First-principles data

monoclinic Mn2 S6 V1 [C2/m, no. 12] by r2SCAN+rVV10 → mean atomic volume 18.2 Å³/atom
La3TiP5 [P63/mcm] by r2SCAN → mean atomic volume 21.5 Å³/atom
monoclinic C1 I1 Y1 [C2/m, no. 12] by r2SCAN+rVV10 → mean atomic volume 24.6 Å³/atom; vs experiment: volume 24.03 Å³/atom (diffraction)
rhombohedral Ba2 O8 Sr1 V2 [R3m, no. 160] by r2SCAN → mean atomic volume 15.2 Å³/atom
Y3NiAlS7 [P63] by r2SCAN → mean atomic volume 20.4 Å³/atom
monoclinic Ba1 Ge1 O8 V2 [C2/m, no. 12] by r2SCAN → mean atomic volume 14.7 Å³/atom
rhombohedral Ag3 F3 Mo1 O3 [R3, no. 146] by r2SCAN → mean atomic volume 13.9 Å³/atom
rock-salt PaAs by r2SCAN → mean atomic volume 24.2 Å³/atom